First-principles data

Calculations on ordered Cd0.8Mg0.2Se0.1S0.1Te0.8 [P1, #1] (P = 1.5 GPa) with PET-OMat-S (machine-learned potential) yield a mean atomic volume of 32.8 Å³ per atom.

With PET-MAD-S 1.6 (machine-learned potential), we obtain for ZrAg3 [P4/nmm, #129] a mean atomic volume of 18.9 Å³ per atom.

Calculations on CePtPO [P4/nmm, #129] with r²SCAN yield a mean atomic volume of 16.4 Å³ per atom.

With PET-OMat-S (machine-learned potential), we obtain for hexagonal close-packed elemental tantalum a mean atomic volume of 18.8 Å³ per atom. In the lab, Ta (P-421m) shows a volume of 18.34 Å³/atom (diffraction).